First-principles data

Task: estimate the PBE0@PBE result for a 2D sheet of SiGe$_5$As$_3$P$_3$.
Answer: valence band maximum below the vacuum level 6.11 eV

Q: What does vdW-DF-cx give for orthorhombic Ca$_2$InN(0 0 1) surface [No. 63] (12.5 Å thick film) (remark: doubtful)?
A: The electronic density of states at the Fermi level N(E$_F$) is 0.390 states/eV per atom.

Q: What does DFT (PBE) give for tetragonal CoRhAl$_2$(1 1 0) surface [No. 123] (10.4 Å thick film)?
A: The surface energy per unit area is 1.95 J/m^2.

Task: estimate the DFT (PBE) result for tetragonal Cd$_5$S$_3$Te$_2$(1 0 0) surface [No. 119] (6.6 Å thick film).
Answer: valence band maximum below the vacuum level 5.18 eV

Q: What does DFT-LDA give for the (100) surface of HfO2 [P42/nmc] (7.2 Å film)?
A: The valence band maximum below the vacuum level is 6.40 eV.

Task: estimate the PET-MAD-S 1.6 (machine-learned potential) result for trigonal Cu$_2$ZrP$_2$ [No. 164].
Answer: V/N 15.4 Å^3/atom

Q: What does HSE06@PBE give for hexagonal Ga$_3$PAs$_2$ [No. 186]?
A: The calculated largest gap near E$_F$ is 1.531 eV and the calculated occupied-unoccupied gap is 1.531 eV.

Q: What does DFT (PBEsol) give for hexagonal PtVSi(10-10) surface [No. 194] (10.9 Å thick film)?
A: The mean density of states in a window of roughly ±0.2 eV centred on E$_F$ is 0.930 states/eV per atom, the near-E$_F$ spin polarization is 3.00 % and the largest atomic spin magnetic moment is 0.466 μ_B.

Task: estimate the rev-vdW-DF2 result for a 2D sheet of rhombohedral CdCl$_2$ [No. 166] (4 ML).
Answer: valence band maximum below the vacuum level 8.08 eV

Task: estimate the PBEsol+D3(BJ) result for cubic MgZnIn$_4$S$_8$ [No. 216].
Answer: bulk elastic modulus 77 GPa

Q: What does DFT (PBEsol) give for rhombohedral SrZrO$_2$(11-20) surface [No. 160] (5.4 Å thick film) (remark: doubtful: the gap is so narrow that the bands may be crossed or inverted)?
A: The calculated minimum direct band gap is 0.041 eV.

Task: estimate the revPBE result for Bh CoPt.
Answer: mean density of states in a window of roughly ±0.2 eV centred on E$_F$ 0.956 states/eV per atom, mean Fermi speed 3.802 10⁵ m/s, near-E$_F$ spin polarization -63.09 % and largest atomic spin magnetic moment 1.953 μ_B
When CoPt (P4/mmm) is measured, the ordered moment is 1.7 μB (for Co, on a powder).

Task: estimate the DFT (PBE) result for hexagonal MnPdGe(10-10) surface [No. 189] (4.0 Å thick film).
Answer: net spin moment 1.33 Bohr magnetons per atom

Task: estimate the PET-OMat-S (machine-learned potential) result for $\mathrm{Lu_{Zr}}$ in trigonal TiZrS$_3$Se [No. 156] (sublattice concentration 1/4) (remark: doubtful: it includes the strain energy of another functional's geometry).
Answer: substitution energy E$_{sub}$ 0.40 eV

Q: What does DFT-LDA give for neutral $\mathrm{V_{Ta}}$ in hexagonal TaWSe$_4$ [No. 187] (pure-element reservoirs, 24-atom supercell) (remark: doubtful: it includes the strain energy of another functional's geometry)?
A: The defect formation enthalpy ΔH$_f$ is 3.92 eV.

Task: estimate the DFT (PBE) result for a 2D sheet of Zr$_2$Ti$_2$Te$_3$Se$_5$.
Answer: formation energy per atom -1.04 eV atom⁻¹

Task: estimate the DFT (PBE) result for a 2D sheet of SiTe$_2$.
Answer: WF 4.89 eV

Q: What does DFT (PBE) give for hcp Pb(0001) surface [No. 194] (17.5 Å thick film)?
A: The mean density of states in a window of roughly ±0.2 eV centred on E$_F$ is 0.528 states/eV per atom.

Q: What does PET-OMat-S (machine-learned potential) give for rhombohedral Ge$_3$C [No. 160]?
A: The V/N is 17.6 Å^3/atom.

Task: estimate the HSE06@PBE result for neutral $\mathrm{V_{Te}}$ (site 1 of 6) in triclinic CdZn$_5$Te$_6$ [No. 1] (24 atoms per supercell).
Answer: calculated largest gap near E$_F$ 1.857 eV and calculated occupied-unoccupied gap 1.857 eV

Q: What does r²SCAN+rVV10 give for β-Nb2N [P-31m]?
A: The mean density of states in a window of roughly ±0.4 eV centred on E$_F$ is 0.394 states/eV per atom.

Task: estimate the DFT (PBEsol) result for a sheet of ZrSn2Se3S3.
Answer: directionally averaged hole effective mass (harmonic mean) 0.313 m_0 and mixing energy relative to isostructural ZrSn$_2$S$_6$ and ZrSn$_2$Se$_6$ sheets -5.449 meV atom⁻¹

Q: What does DFT (PBEsol) give for the (11-20) surface of Ti3AlN4 [P3m1] (6.4 Å film)?
A: The surface energy per unit area is 1.77 J/m^2.

Q: What does HSEsol give for a 2D sheet of monoclinic TaReS$_4$ [No. 6] (3 ML) (remark: doubtful)?
A: The valence band maximum below the vacuum level is 5.74 eV.